Computed values

GFN1-xTB (tight binding) gives Sn3GeSi2 (P3m1) a lowest zone-centre optic mode frequency (negative when imaginary) of 24.45 1/cm. GFN1-xTB (tight binding) predicts that InGa5N6 (No. 146) has an atomic volume of 13.6 Å3/atom. DFT (PBE) predicts that HfZrMnSi4 (Cmcm) has a total magnetic moment per atom of 0.27 Bohr magnetons per atom. DFT (r2SCAN) gives rock salt InP an atomic volume of 20.7 Å3/atom. As measured, InP (F-43m) has a volume of 25.03 Å³/atom (diffraction). DFT (r2SCAN) gives GaAuMn2 (No. 123) a total magnetic moment per atom of 0.00 Bohr magnetons per atom. DFT (PBE) predicts that HfSiO4 (No. 216) has an atomic volume of 23.0 Å3/atom. Experiment gives HfSiO4 (I41/amd) a volume of 10.73 Å³/atom (diffraction). DFT (PBEsol) predicts that Ta (No. 229) has an atomic volume of 17.7 Å3/atom. Measurements on it find a volume of 18.01 Å³/atom (diffraction). DFT (PBEsol) gives CdCoS2 (R3m) a calculated density of 5.018 g/cm3, a mean distance to the closest neighbouring atom of 2.271 Å, a cell length a of 3.750 Å, a length of lattice vector c of 19.19 Å and an average distance from the S site to its 4 nearest neighbors of 2.347 Å. DFT (PBEsol) gives Ga2InP2Sb (No. 119) a calculated density of 4.942 g/cm3, a mean distance to the closest neighbouring atom of 2.466 Å, a cell length a of 4.105 Å, a length of lattice vector c of 17.47 Å and an average distance from the P site to its 4 nearest neighbors of 2.479 Å. PET-MAD-S 1.6 (machine-learned potential) predicts that NiTi2 (No. 227) (+1.2% strain applied along the [001] axis) has a total energy per atom referenced to zero strain of 0.483 meV per atom and a longitudinal stress in uniaxial tension (+) or compression (−) of 0.904 GPa. PET-OMAD-S (machine-learned potential) gives VTaN2 (No. 174) an isotropic shear modulus μ (Hill approximation) of 162.0 GPa, a Young's modulus (Voigt–Reuss–Hill average) of 407.9 GPa, an elastic tensor component C11 of 469.6 GPa, an elastic tensor component C12 of 224.6 GPa, an elastic tensor component C13 of 128.1 GPa and an elastic tensor component C33 of 640.7 GPa. DFT (LDA) predicts that SnSSe (No. 12) (-2% strain applied along the [010] axis) has a total energy per atom referenced to zero strain of 3.223 meV per atom and a longitudinal stress in uniaxial tension (+) or compression (−) of -2.216 GPa. DFT (r2SCAN) predicts that CoMn (No. 187) (remark: without LO-TO splitting) has a highest phonon wavenumber at q = 0 (without LO–TO splitting) of 318 1/cm. DFT (PBE) gives NbCo2 (Fd-3m) a N(E) within ~0.2 eV of EF of 1.564 states/eV per atom. DFT (PBE) gives TaGaSe4 (No. 65) an atomic volume of 24.7 Å3/atom. DFT (PBEsol) gives MgAl2SnO6 (R32) (at 12 GPa) a harmonic mean of the directional hole effective masses of 0.682 mₑ. DFT (PBEsol) predicts that α-cristobalite SiO2 (P41212) has an energy relative to the P3121 phase of -1.52 meV per atom. PET-MAD-S 1.6+D3(BJ) (machine-learned potential) gives stannite GaZn2CuS4 (+1% strain applied along the [001] axis) a total energy per atom referenced to zero strain of 0.327 meV per atom and a longitudinal stress in uniaxial tension (+) or compression (−) of 0.553 GPa. DFT (PBE) predicts that PdPtTe2 (P-3m1) has an atomic volume of 22.7 Å3/atom. DFT (PBE) predicts that OsNbLi2O6 (No. 146) has an atomic volume of 10.6 Å3/atom. DFT (PBE) gives MgB2ZrO6 (No. 148) (-2.25% isotropic strain within the (0001) plane) an atomic volume of 10.0 Å3/atom. PET-MAD-S 1.6 (machine-learned potential) gives ZnSrF4 (No. 36) an isotropic shear modulus μ (Hill approximation) of 28.38 GPa, a Young's modulus (Voigt–Reuss–Hill average) of 75.25 GPa, a Voigt-Reuss-Hill Poisson ratio ν_VRH of 0.326, a polycrystalline longitudinal sound velocity of 4.866 km/s, a transverse elastic wave velocity in the polycrystal of 2.474 km/s and a Debye temperature ΘD from the average sound velocity of 345.2 K. DFT (PBEsol) predicts that ScCoSi (Pnma) has a N(E) within ~0.4 eV of EF of 0.581 states/eV per atom. PET-OMat-S (machine-learned potential) predicts that TiAl2 (Fm-3m) has an atomic volume of 19.9 Å3/atom. Experimentally, TiAl2 (Cmmm) has a volume of 16.09 Å³/atom (diffraction).